1. MnFePt6 in P4/mmm, #123, with the lattice vectors of MnFeNi6: PBEsol near-Fermi-level density of states (DOS, window half-width ≈ 0.2 eV) 1.026 states/eV per atom, DOS spin polarization near EF -5.40 %, highest spin magnetic moment among all atomic sites 3.008 Bohr magnetons
2. CaHCl (calcium hydride chloride) in P6_3/mmc, #194: WC enthalpy of formation -1.7 eV/atom [observed: CaHCl (P4/nmm): formation enthalpy -504.2 kJ/mol (at 298 K)]
3. Al3B5N4P4 in Cm, #8, uniaxial [100] strain of -1.5%: PBE+D3(BJ) volume 12 Å^3/atom
4. FeCoNi in Amm2, #38, biaxially strained by -3% in the (001) plane: PBEsol magnetic moment per atom 1.5 μ_B/atom [observed: unstrained Fe0.333Co0.333Ni0.333 (alloy, Fm-3m): saturation moment per atom 1.702 μB (5 K, SQUID magnetometry)]
5. GaAlB2N4 in Amm2, #38, uniaxial [100] strain of +1%: PBEsol longest center-to-vertex distance in the Ga coordination polyhedron 1.892 Å, average Poisson strain -0.164 %
6. CsRbSiBrI5 in Imm2, #44, under biaxial strain of +2.4% in the (001) plane, other dimensions fixed: PBE conduction-band effective mass 0.53 m_0
7. FeCr2CSn in P4/mmm, #123: MACE-MPA-0 (machine-learned potential) (remark: without LO-TO splitting) highest Γ-point phonon frequency 563 cm⁻¹
8. Ba2ZrTiO6 in Fm-3m, #225: PET-OMat-S (machine-learned potential) (remark: without LO-TO splitting) highest Γ-point phonon frequency 744 cm⁻¹
9. hexagonal boron nitride, under 4.5 GPa: GFN1-xTB (tight binding) conduction-band effective mass 0.49 m_0
10. SnBi2S2Te2 in I-4m2: PBE volume 30 Å^3/atom
11. WPt in Pmma, #51, under biaxial strain of -3% in the (100) plane, other dimensions fixed: r2SCAN near-Fermi-level density of states (DOS, window half-width ≈ 0.2 eV) 0.548 states/eV per atom, mean carrier speed at the Fermi energy 4.631 10⁵ m/s, E(ε) − E(0) 73.07 meV/atom, avg. in-plane stress (+ = tension) -27.82 GPa
12. MoNbSe4 in P-6m2, #187: GFN1-xTB (tight binding) near-Fermi-level density of states (DOS, window half-width ≈ 0.2 eV) 0.805 states/eV per atom
13. Cs6OCl4 in R-3c: LDA volume 34 Å^3/atom [observed: volume 38.18 Å³/atom (diffraction)]
14. In3Al3AsSb5 in P3m1: rev-vdW-DF2 calculated energy band gap 0.0 eV
15. Nb2Se5 in P2/m, #10: SevenNet-0 (machine-learned potential) (remark: without LO-TO splitting) highest Γ-point phonon frequency 274 cm⁻¹
16. VS2 (vanadium(IV) sulfide), freestanding sheet, with the lattice vectors of TaS2: PET-OMat-S (machine-learned potential) (remark: without LO-TO splitting) highest Γ-point phonon frequency 369 cm⁻¹
17. ordered Mg0.25Zn0.75O in P3m1, #156, biaxially strained by +2.4% in the (0001) plane: r2SCAN+D3(BJ)-ATM (remark: without LO-TO splitting) highest Γ-point phonon frequency 585 cm⁻¹
18. CdCo2SnO6 in R3, #146: PET-OMat-S (machine-learned potential) K0 152 GPa
19. Ta2Si3C4Ge in P3m1, #156: LAK calculated energy band gap 0.0 eV
20. KNaH4N2 in Pm, #6, under 1.5 GPa: PW91 hole effective mass mh* harmonically averaged over directions 1.137 m_0
21. Cu2Cd3P10 in R3m, #160, +1% strain along [1-100], no Poisson relaxation: PBE E(ε) − E(0) 0.878 meV/atom, applied uniaxial stress (σ > 0 for tension) 1.398 GPa
22. InGa2AsSb2 in P3m1, #156, under +2.25% shear between [0001] and [1-100]: PBEsol near-Fermi-level density of states (DOS, window half-width ≈ 0.2 eV) 0.076 states/eV per atom, E(ε) − E(0) 1.140 meV/atom, shear stress 0.571 GPa
23. fluorite-type cobalt disilicide in Fm-3m, #225: PET-OMat-S (machine-learned potential) speed of sound (longitudinal, polycrystalline) 7.554 km s⁻¹, transverse acoustic velocity vT in polycrystalline form 3.997 km s⁻¹, θD^el 568.5 K [observed: Debye temperature 510 K]
24. Ga3Zn in Pm-3m, #221: r2SCAN calculated energy band gap 0.0 eV
25. Mo3SSe5, freestanding sheet: PBEsol (remark: doubtful) E_vac − E_VBM 5.3 eV
26. Na4Li3Mn5O12 in C2/m, #12: PBE+U highest spin magnetic moment among all atomic sites 3.900 Bohr magnetons
27. RbN2 in I4/mmm, #139, biaxially strained by +0.75% in the (100) plane: PBEsol near-Fermi-level density of states (DOS, window half-width ≈ 0.2 eV) 0.649 states/eV per atom, mean carrier speed at the Fermi energy 3.360 10⁵ m/s, E(ε) − E(0) 0.263 meV/atom, avg. in-plane stress (+ = tension) 0.324 GPa
28. FeCo2Pd5 in Pm, #6: EAM (force field) volume 14 Å^3/atom
29. MoSSe, freestanding sheet: HSE06 calculated energy band gap 2.2 eV
30. GaN (gallium mononitride) in P-6m2, #187: PBE near-Fermi-level density of states (DOS, window half-width ≈ 0.2 eV) 0.273 states/eV per atom, mean carrier speed at the Fermi energy 4.981 10⁵ m/s, energy difference ΔE with respect to the wurtzite phase 945.9 meV/atom
31. MgGeO2 in P4mm, #99, with the lattice vectors of MgSnO2: rev-vdW-DF2 calculated Eg (direct) 2.376 eV
32. MnCrF4 in Cmmm, #65: MACE-MPA-0 (machine-learned potential) (remark: without LO-TO splitting) highest Γ-point phonon frequency 462 cm⁻¹